tetragonal Fe1 Mn2 Ni1 [P4/mmm]
functional: GGA-PBE
remark: doubtful: it includes the strain energy of another functional's geometry
formation enthalpy: 0.06 eV/atom

cubic Fe2 Mn1 Si1 [Fm3̄m], +2% uniaxial strain along [111]
functional: GGA-PBE
magnetic moment: 0.75 Bohr magnetons per atom
experiment: unstrained Fe2 Mn1 Si1 (Fm-3m): saturation moment per atom 0.525 μB (magnetization)

rhombohedral Cd1 O5 Zn4 [R3m]
functional: MACE-MPA-0 (machine-learned potential)
bulk modulus B: 115 GPa

zinc-blende AlAs [F4̄3m], -1% biaxial strain in the (001) plane
functional: LAK
elastic strain energy: 1.892 meV atom⁻¹
average in-plane stress (tensile positive): -1.286 GPa